Computed values

At the HSE06 level, rhombohedral LaScO₃ (R3̄c, No. 167) shows a calculated electronic band gap of 5.81 eV. As measured, LaScO3 (Pnma) has a band gap of 6.0 eV (onset of optical conductivity).

At the RPBE level, LiBr (F-43m) shows a calculated electronic band gap of 5.09 eV. Measurements on LiBr (rock salt, Fm-3m) find a band gap of 7.6 eV (mostly low-temperature values).

According to WC, B2 AgLi has an average DOS within approximately ±0.2 eV of the Fermi level of 0.292 states/eV per atom and a Fermi velocity averaged over the Fermi surface of 10.21 10⁵ m/s.

At the PET-OMat-S (machine-learned potential) level, trigonal TiW₅N₆ (P3̄1m, No. 162) shows a bulk modulus of 356 GPa.

According to SevenNet-l3i5 (machine-learned potential), trigonal LiAu₂ (P3̄m1, No. 164) (+3.6% equibiaxial strain in (0001)) (remark: without LO-TO splitting) has a highest phonon wavenumber at q = 0 (without LO–TO splitting) of 395 cm^-1.

According to PBE, monoclinic LiNbO₃ (C2/m, No. 12) (remark: doubtful: it includes the strain energy of another functional's geometry) has a heat of formation of -2.55 eV atom⁻¹. In experiments on LiNbO3 (R3c), the formation enthalpy is -1338 kJ/mol.

According to PBEsol, trigonal Y₂AlN₃ (P3̄m1, No. 164) (at a pressure of 8 GPa) (remark: doubtful: the gap is so narrow that the bands may be inverted) has a directionally averaged hole effective mass (harmonic mean) of 0.410 m0.

At the HSE03 level, half-Heusler ScNiSb (F-43m) shows a calculated electronic band gap of 0.29 eV. Experimentally, ScNiSb (F-43m) has a band gap of 0.38 eV (Arrhenius fit of resistivity).